At the hybrid DFT (HSE06) level, monoclinic Rb3LaBr6 (C2/m, no. 12) shows a calculated direct gap E_g,dir of 5.587 eV.
According to DD-PBE0, SiO2 (P6322) has a calculated direct gap E_g,dir of 10.50 eV. In the lab, SiO2 (P42/mnm) shows an optical gap of 8.75 eV (single crystal, 290 K, optical absorption threshold).
At the hybrid DFT (HSE06) level, tetragonal BeZn3Te4 (P-4m2, no. 115) (+2.4% biaxial strain in the (100) plane, other dimensions held) shows a calculated direct gap E_g,dir of 2.284 eV.
At the DD-r2SCANH level, Rb2LuGaBr6 (R-3) shows a calculated direct gap E_g,dir of 5.456 eV.
At the DD-RSH-CAM level, monoclinic CsRbYInO4 (P2/m, no. 10) shows a calculated direct gap E_g,dir of 5.593 eV.
At the DFT-PBEsol level, rhombohedral Na2InAsI6 (R3, no. 146) shows a calculated direct gap E_g,dir of 0.649 eV.
According to hybrid DFT (HSE06), Sc2BiSbO8 (Immm) has a calculated direct gap E_g,dir of 2.273 eV and a reciprocal of the direction-averaged inverse hole effective mass of 1.628 m_0.
At the LAK level, rhombohedral ordered PbSe0.8Te0.2 (R-3m, no. 166) (at 6 GPa) shows a calculated direct gap E_g,dir of 0.763 eV.